{"formula": "GeCr2SiTe6", "sg": "R3, no. 146", "xc": "rev-vdW-DF2", "a [Å]": 6.850, "lattice parameter c [Å]": 20.35}
{"formula": "antifluorite Ca2Si", "xc": "DFT-PBEsol", "theoretical Eg^dir [eV]": 0.516, "measured": "Ca2Si (Pnma): band gap = 0.9 eV (298 K)"}
{"formula": "wurtzite LiI", "xc": "PBE+D3(BJ)", "V/N [Å3/atom]": 31.1, "measured": "LiI (Fm-3m): volume = 27.00 Å³/atom (diffraction)"}
{"formula": "AlInGaB3N3P3", "sg": "P3, no. 143", "xc": "HSEsol", "remark": "doubtful: it includes the strain energy of another functional's geometry", "alloy formation enthalpy from the P31m parent compounds Al2GaB3N3P3 and In2GaB3N3P3 [meV atom⁻¹]": -8.828}